DFT results

Fe4Ir3Ni in C2/m, Ru dopant on an Ir site (next to 8 Fe and 4 Ni), on 1 of 12 sublattice sites | DFT (PBEsol) (remark: not the ground state) | a-axis lattice constant: 5.196 Å | b lattice parameter: 5.194 Å | c-axis lattice parameter: 7.617 Å | mean distance between the dopant and its 12 nearest neighbours: 2.552 Å | relative change in volume per atom: -0.343 %
V2Nb2C3Si in P3m1 | DFT (r2SCAN) | a-axis lattice constant: 3.069 Å | c-axis lattice parameter: 22.30 Å
Y3In3TiS8 in R-3m | DFT (r2SCAN) | a-axis lattice constant: 7.748 Å | c-axis lattice parameter: 22.23 Å
FeIr2 in P21/m | DFT (PBEsol) | a-axis lattice constant: 3.697 Å | b lattice parameter: 3.775 Å | c-axis lattice parameter: 5.927 Å
double perovskite La2ZnTiO6 | hybrid DFT (HSE06) | a-axis lattice constant: 5.550 Å | b lattice parameter: 5.643 Å | c-axis lattice parameter: 9.630 Å | mass density: 6.559 g/cm³ | mean NN distance: 2.056 Å | β (conventional cell): 125.1 degrees [measured: a = 5.575 Å (powder XRD, on the paper's own axes)]
TiMnCoGe in F-43m, Sb dopant on a Ge site, on 1 of 8 sublattice sites | DFT (r2SCAN) | a-axis lattice constant: 5.805 Å | mean distance between the dopant and its 8 nearest neighbours: 2.557 Å | relative change in volume per atom: 1.725 %
YAgAl in P-62m | DFT (r2SCAN) | a-axis lattice constant: 7.236 Å | c-axis lattice parameter: 4.216 Å | mass density: 5.830 g/cm³ | mean NN distance: 2.836 Å | average bond length from Ag to its 9 closest atoms: 2.913 Å
ZrPdSi in Pnma, Mn substituting for Pd, 1 in 8 | DFT (r2SCAN) | a-axis lattice constant: 6.620 Å | b lattice parameter: 3.899 Å | c-axis lattice parameter: 7.624 Å | mean distance between the dopant and its 12 nearest neighbours: 2.829 Å | relative change in volume per atom: -0.089 %
Ba3Sc2NbO9 in P-3m1 | DFT (PBEsol) | a-axis lattice constant: 5.812 Å | c-axis lattice parameter: 7.144 Å
BaCaNi4Ge2 in P-6m2 | DFT (r2SCAN) | a-axis lattice constant: 4.095 Å | c-axis lattice parameter: 10.45 Å
Li2TlCl3 in Immm | hybrid DFT (HSE06) | a-axis lattice constant: 4.158 Å | b lattice parameter: 5.238 Å | c-axis lattice parameter: 12.60 Å | mass density: 3.929 g/cm³ | mean NN distance: 2.570 Å | closest atom–atom distance: 2.408 Å
Ni2GaGe2 in Pmmn | DFT (r2SCAN) | a-axis lattice constant: 4.025 Å | b lattice parameter: 4.118 Å | c-axis lattice parameter: 8.403 Å | mass density: 7.924 g/cm³ | mean NN distance: 2.449 Å | closest atom–atom distance: 2.443 Å